{"compound": "Cu₃N", "space_group": "Pm3̄m, cubic", "method": "PBE0", "formation energy per atom [eV/atom]": 0.18, "measured": "formation enthalpy 74.4 kJ/mol (D0_9, 298.15 K)"}
{"compound": "Sr₂CaWO₆", "space_group": "P2₁/c, monoclinic", "method": "r²SCAN+D4", "formation energy per atom [eV/atom]": -3.09}
{"compound": "TlHgCl₃", "space_group": "Pnma, orthorhombic", "method": "r²SCAN", "formation energy per atom [eV/atom]": -0.98}
{"compound": "zincblende CdS", "space_group": "F4̄3m, cubic", "method": "HSE", "formation energy per atom [eV/atom]": -0.77, "measured": "formation enthalpy -148 kJ/mol (give or take 0.022, at 298 K, by oxide melt solution calorimetry)"}
{"compound": "Ca₄GdO(BO₃)₃", "space_group": "Cm, monoclinic", "method": "rVV10", "formation energy per atom [eV/atom]": -3.18}
{"compound": "half-Heusler HoNiSb", "method": "OFR2", "formation energy per atom [eV/atom]": -0.99}
{"compound": "Cu₁₂Sb₄S₁₃ tetrahedrite", "method": "RPBE", "formation energy per atom [eV/atom]": -0.18, "measured": "formation enthalpy -929.8 kJ/mol (powder, 298 K, EMF with a Cu+ solid electrolyte)"}
{"compound": "Nd₃Ga₃Ge₂O₁₀S₃", "space_group": "P6̄2c, hexagonal", "method": "r²SCAN", "formation energy per atom [eV/atom]": -2.35}